DFT results

1. Ca3MnN3 (space group Cmcm): r²SCAN computed band gap 0.45 eV
2. Li4Ca3O2(BO3)2 (space group C2/m): r²SCAN atomic volume 10.9 Å^3/atom
3. BaCdCl4 (space group I41/a): r2SCAN+rVV10 formation energy -2.20 eV atom⁻¹
4. Na2Co5I12 (space group P2/m): r2SCAN+U (remark: the magnetic order is undecided) net spin moment 0.16 μB/atom
5. CsRbCr2F6 (space group P4/m): r2SCAN+U density 4.52 g/cm³, formation energy ΔE_cp relative to the most competing phases 36 meV/atom
6. Be3P2 (space group P-4m2): r2SCAN+rVV10 computed band gap 0.82 eV
7. Rh3H8 (space group Pm-3m): r²SCAN atomic volume 6.7 Å^3/atom
8. CaCoO3 (space group Fdd2): r²SCAN net spin moment 0.00 μB/atom
9. La2O2(SO4) (space group C2/c): PBE0 computed smallest direct band-gap energy E_g,dir 7.77 eV, density 5.45 g/cm³, formation energy ΔE_cp relative to the most competing phases -101 meV/atom; vs experiment: band gap = 5.3 eV (monoclinic), density = 5.58 g/cm³ (X-ray density)
10. Ba6NiCd2 (space group I4/m): r²SCAN density 4.56 g/cm³, E_coh 2.18 eV atom⁻¹, electronic DOS g(E_F) 0.939 per eV per atom
11. BaYCo2O5 (space group P4mm): r2SCAN+U formation energy -2.39 eV atom⁻¹; vs experiment: BaYCo2O5 (P4/mmm): formation enthalpy = -2044 kJ/mol (with 5.018 oxygen atoms per formula unit, at 298 K, by solution calorimetry)
12. TiRh5As (space group P4/mmm): r²SCAN formation energy -0.56 eV atom⁻¹
13. Sc2MgSi2 (space group P4/mbm): GGA-PBE computed band gap 0.00 eV
14. Mn3Co3B2 (space group Amm2): r²SCAN density 7.43 g/cm³, E_coh 4.78 eV atom⁻¹, electronic DOS g(E_F) 0.31 per eV per atom
15. FePdF5 (space group Pnna): r²SCAN formation energy -2.07 eV atom⁻¹
16. KNiO2 (space group P2_12_12_1): r2SCAN+U energy of the lowest non-ferromagnetic order relative to the ferromagnetic state -175 meV per magnetic atom
17. Cs2Po (space group Pnma): r2SCAN+rVV10 atomic volume 51.0 Å^3/atom
18. Cd(OH)2 (space group P-3m1): r2SCAN+D3 formation energy -1.18 eV atom⁻¹; vs experiment: formation enthalpy = -561 kJ/mol (hexagonal, 298 K)
19. double perovskite Cs2NaScBr6: GGA-PBE computed smallest direct band-gap energy E_g,dir 3.15 eV
20. K2AgAs (space group Cmcm): r2SCAN+rVV10 density 3.74 g/cm³, formation energy ΔE_cp relative to the most competing phases -40 meV/atom, E_coh 2.51 eV atom⁻¹
21. LiBeBO3 (space group Cc): r²SCAN density 2.94 g/cm³, E_coh 5.99 eV atom⁻¹
22. Ni2PdO6 (space group P-31m): HSE computed band gap 2.41 eV
23. YMn2B2 (space group I4/mmm): r²SCAN incompressibility 122 GPa
24. Tl9CeTe6 (space group I4/m): r²SCAN formation energy -0.60 eV atom⁻¹